formula; symmetry; case; functional; remark; result; lab value
Zn3Cu2O5; I-4m2; -; r2SCAN+U; -; "largest atomic moment 0.66 μB; magnetisation 0.00 T; lead of parallel spins over the best other order -11 meV per magnetic atom"; -
ThB2N; R-3m; -; PBEsol; -; net moment 0.00 μB/atom; -
MgS; P63/mmc; -; r2SCAN+rVV10; -; volume 20.9 Å³/atom; MgS (Fm-3m): volume = 17.61 Å³/atom (diffraction)
PbBa2TlO6; Pmna; start: r²SCAN; G₀W₀@r2SCAN; -; "quasiparticle weight Z at the Fermi level by G0W0 from r2SCAN 0.55; narrowing of the bands at the Fermi level by G0W0 from r2SCAN -6 %; occupied bandwidth by G0W0 from r2SCAN 11.93 eV"; -
Ta2MoTcNi2B4; Pmm2; (001) surface, no spin; r2SCAN; -; surface energy 3.47 J/m2; -
Ge2WO6; Cc; -; r2SCANh; -; volume 12.2 Å³/atom; -
Cd4SbP3; P21; -; r2SCAN+rVV10; -; net moment 0.00 μB/atom; -
Na2NbSe3; C2/m; (110) surface; r2SCAN+rVV10; -; surface energy 0.44 J/m2; -
delta-titanium mononitride; -; -; r2SCAN; -; "resistivity at 300 K of a square wire 8 nm wide in r2SCAN, with any correction for spin-orbit coupling 21.1 μΩ cm; Drude lifetime of the electrons at 300 K in r2SCAN, with any correction for spin-orbit coupling 4.8 fs; phonon-limited resistivity at 77 K by Ziman's formula in r2SCAN, with any correction for spin-orbit coupling 1.19 μΩ cm; plasma energy in r2SCAN, with any correction for spin-orbit coupling 7.86 eV; rise of the phonon-limited resistivity with temperature at 300 K 0.435 % per K; ratio of the highest to the lowest resistivity by direction in r2SCAN, with any correction for spin-orbit coupling 1.00"; -
Y2LaCa; R-3m; -; r2SCAN; the magnetic order is undecided; "largest atomic moment 0.14 μB; magnetisation 0.04 T; size of the spin polarisation at Fermi level 24 %"; -
Nb7TaLi8O24; R3; -; r2SCAN with independent particles and HSE06's gap, at 589 nm; -; "birefringence at 589 nm, if that lies below the direct gap 0.097; refractive index at 589 nm, if that lies below the direct gap 2.20"; -
Sc3PbTe6; R-3; -; r2SCAN; -; net moment 0.00 μB/atom; -
W2ScC3; P63/mmc; (10-12) surface plane; r2SCAN; -; surface energy 2.86 J/m2; -
beta-Ir2PrSi2; -; -; r2SCAN; -; "density 11.16 g/cm³; energy above competing phases 25 meV/atom; states at Fermi level 0.49 per eV per atom"; -
chalcopyrite BeSiP2; -; -; r2SCANh; -; energy of formation -0.47 eV/atom; -
A15 GaNb3; -; -; PBEsol; -; "shear modulus 44 GPa; Young's modulus 121 GPa"; -
Ta3S4; P63/m; -; vdW-DF3-opt2; -; "density 8.41 g/cm³; energy above competing phases 24 meV/atom; states at Fermi level 0.47 per eV per atom"; -
Sn6Fe6Hf; P6/mmm; -; r2SCAN; -; volume 17.0 Å³/atom; -
CuAu3Ga2Al2Te8; P-4; temperature: 600, bands: hse06, carriers: holes, doping: 19; AMSET without the carriers' screening of phonons (r2SCAN's bands fitted to HSE06's, with spin-orbit coupling); -; "Seebeck coefficient with 10¹⁹ holes per cm³ at 600 K by AMSET 355 μV/K; peak power factor with holes at 600 K by AMSET 17.3 μW/(cm K²); peak power factor with holes at 600 K by AMSET along the best axis 18.3 μW/(cm K²); ratio of the best axis's peak power factor with holes at 600 K by AMSET to the worst axis's at that doping 1.2; peak figure of merit with holes at 600 K for an assumed lattice 0.69"; -
GaScTeO6; P42nm; -; r2SCAN; -; "density 5.63 g/cm³; energy above competing phases 29 meV/atom; cohesive energy 5.07 eV/atom"; -
Hf5Sc2N8; Immm; -; r2SCAN, from the optical spectrum; -; plasma energy of the free electrons 5.18 eV; -
Al16Ba8O31; C2; -; r2SCAN; -; "density 4.07 g/cm³; energy above competing phases 14 meV/atom; cohesive energy 6.21 eV/atom"; -
KAgZn2As2Se6; I222; (011) surface; r2SCAN; -; surface energy 0.28 J/m2; -
CaHgTi2O6; Pmn21; -; r2SCAN; -; net moment 0.00 μB/atom; -